With GGA-PBE, we obtain for Ti3AlC in Pm-3m a volume per atom of 15 Å^3/atom.
Calculations on rock-salt cadmium telluride in Fm$\bar{3}$m (lattice fixed to that of HgTe) with r²SCAN yield a compression modulus of 53 GPa. In the lab, CdTe (6-coordinate, Fm-3m) shows a bulk modulus of 68.7 GPa (high-pressure phase).
With GGA-PBEsol, we obtain for NbN in Fm-3m a lattice parameter along the a axis of 4.377 Å, a density of 8.466 g/cm^3 and a mean nearest-neighbour (NN) spacing of 2.189 Å. Experimentally, it has a = 4.388 Å (δ, NaCl type, N-deficient, NbN0.88-NbN0.98) and a density of 8.4 g/cm³ (NaCl type).
Calculations on wurtzite cadmium sulfide in P6$_3$mc ((0001) in-plane biaxial strain of +1.5%, no out-of-plane cell relaxation) with PBE+D3(BJ) yield a theoretical minimum direct band gap of 0.997 eV. In experiments on unstrained CdS (P63mc), the band gap is 2.42 eV (bulk).
Calculations on calcium titanate in R3m (lattice fixed to that of SrTiO$_3$) with GGA-PBEsol yield a mean nearest-neighbour (NN) spacing of 1.982 Å and a mean Ca-site bond distance (CN = 12) of 2.772 Å.
Calculations on TiNbMo2 in Imm2 (-1.5% biaxial strain in the (001) plane) with GGA-PBE yield a lattice parameter along the a axis of 3.144 Å, a cell length b of 4.407 Å, a unit-cell parameter c of 9.348 Å, a density of 8.530 g/cm^3, a mean nearest-neighbour (NN) spacing of 2.708 Å and a minimum first-shell distance around Ti of 2.709 Å.
With PET-OMat-S (machine-learned potential), we obtain for Hf3NbFe8 in P3m1 a modulus of rigidity (Hill average) of 63.18 GPa, a Young's modulus (Voigt–Reuss–Hill average) of 159.4 GPa, a C$_{11}$ of 189.9 GPa, a C$_{12}$ of 56.86 GPa, a C$_{13}$ of 71.36 GPa and a C$_{33}$ of 232.2 GPa.
Calculations on HfWO$_5$ in Pm ((001) plane strained biaxially by +1%) with GGA-PBEsol yield a volume per atom of 14 Å^3/atom.
With GGA-PBEsol, we obtain for Pb$_4$Zr$_2$Sb$_2$O$_{13}$ in Imm2 (ε_[100] = -3.6%, uniaxial) a volume per atom of 14 Å^3/atom.
With GGA-PBEsol, we obtain for GeSi$_2$N$_4$ in P2$_1$/m a compression modulus of 223 GPa.
Calculations on lithium zinc nitride in P$\bar{4}$3m with GGA-PBEsol (remark: doubtful: it includes the strain energy of another functional's geometry) yield a relative energy vs. F$\bar{4}$3m ordering of 69.46 meV atom⁻¹.
With LDA, we obtain for Ba$_2$ZrTiO$_6$ in Fm$\bar{3}$m (at p = 2.5 GPa) a CBM effective mass of 0.59 mₑ.
Calculations on PbSnH$_8$ in Amm2 with LDA (remark: doubtful: it relaxed to a cell whose proportions differ from the given one's by over 8%) yield a density of states N(E) averaged over approximately E$_F$ ± 0.2 eV of 0.143 states/eV per atom.
With HSE06@PBE, we obtain for WMoO6 in P21/m a theoretical minimum direct band gap of 3.531 eV.
With HSE06@PBE, we obtain for a nanosheet of In4TeSeS2 (-1% uniaxial strain in its plane, at right angles to a shortest lattice vector) a theoretical minimum direct band gap of 2.156 eV.
With LDA, we obtain for InGaBi$_2$ in R3m ((0001) plane strained biaxially by +0.8%) a lattice parameter along the a axis of 4.601 Å, a unit-cell parameter c of 22.32 Å, a density of 7.335 g/cm^3, a mean nearest-neighbour (NN) spacing of 2.764 Å, a minimum first-shell distance around In of 2.853 Å and a distance from In to its farthest first-shell neighbor of 2.880 Å.
Calculations on monoclinic sodium hydroxide in P2$_1$/m with GGA-PBEsol yield a CBM effective mass of 0.46 mₑ.
With PET-OMat-S+D3(BJ) (machine-learned potential), we obtain for WMoS$_2$Se$_2$ in P3m1 a volume per atom of 19 Å^3/atom.
With HSE06@PBE, we obtain for Sn$_4$S$_5$Se$_3$ in Cm a theoretical minimum direct band gap of 1.292 eV. In the lab, SnS1.25Se0.75 (alloy, P-3m1) shows an optical gap of 1.71 eV (300 K, piezoreflectance).
With GGA-PBEsol, we obtain for FeCoNi in Imm2 a density of states N(E) averaged over approximately E$_F$ ± 0.2 eV of 1.137 states/eV per atom, a Fermi-surface average of v$_F$ of 2.474 10⁵ m/s, a DOS spin polarization near E$_F$ of -70.85 % and a largest on-site spin moment of 2.596 μ_B.
With GGA-PBEsol, we obtain for Mn$_6$InGaN$_2$ in P4/mmm a lattice parameter along the a axis of 3.771 Å, a unit-cell parameter c of 7.615 Å, a density of 8.312 g/cm^3, a mean nearest-neighbour (NN) spacing of 2.040 Å, a minimum first-shell distance around Mn of 1.889 Å and a distance from Mn to its farthest first-shell neighbor of 1.918 Å.
With PBE+U, we obtain for Mn$_2$InO$_4$ in Fd$\bar{3}$m a net magnetization of 1.3 Bohr magnetons per atom.
Calculations on Ge$_2$SbGaTe$_5$ in P3m1 ((0001) plane strained biaxially by +2.4%) with rev-vdW-DF2 yield a total energy per atom referenced to zero strain of 6.093 meV atom⁻¹ and a mean in-plane normal stress in the tension-positive convention of 1.420 GPa.
Calculations on InGaS$_3$ in R32 with GGA-PBEsol yield a volume per atom of 20 Å^3/atom.
Calculations on HfZrS$_4$ in P$\bar{3}$m1 with r²SCAN+D3(BJ) yield a lattice parameter along the a axis of 3.645 Å, a unit-cell parameter c of 23.41 Å, a density of 4.909 g/cm^3 and a mean nearest-neighbour (NN) spacing of 2.548 Å.
Calculations on SrCr$_2$SnO$_6$ in Amm2 with PBE+U yield a formation energy per atom of -2.2 eV per atom.
With SevenNet-l3i5 (machine-learned potential), we obtain for Co$_3$NiAl$_2$ in Amm2 a formation energy per atom of -0.4 eV per atom.
With SevenNet-l3i5 (machine-learned potential), we obtain for Co$_2$Pd$_2$GeSi$_3$ in Pm a lowest ω$_{opt}$(Γ) (< 0 if imaginary) of 73.68 cm-1.
With SevenNet-0 (machine-learned potential), we obtain for SrCa$_6$Si in P4/mmm a C$_{44}$ of 7.71 GPa.
With PET-OMat-S (machine-learned potential), we obtain for β-Si3N4 in P63/m (+1% biaxial strain in the (0001) plane, other dimensions held) a total energy per atom referenced to zero strain of 3.729 meV atom⁻¹ and a mean in-plane normal stress in the tension-positive convention of 5.516 GPa.
With MACE-MPA-0+D3(BJ) (machine-learned potential), we obtain for CdSb-type zinc monoantimonide a volume per atom of 24 Å^3/atom. In the lab, it shows a volume of 24.41 Å³/atom (diffraction).
Calculations on TiSn$_3$Se$_8$ in P$\bar{3}$m1 (ε_[1$\bar{1}$00] = +2%, uniaxial) with PBE+D3(BJ) yield a lattice parameter along the a axis of 3.819 Å, a unit-cell parameter c of 23.64 Å, a density of 5.828 g/cm^3, a mean nearest-neighbour (NN) spacing of 2.685 Å, a minimum first-shell distance around Ti of 2.604 Å and a distance from Ti to its farthest first-shell neighbor of 2.627 Å.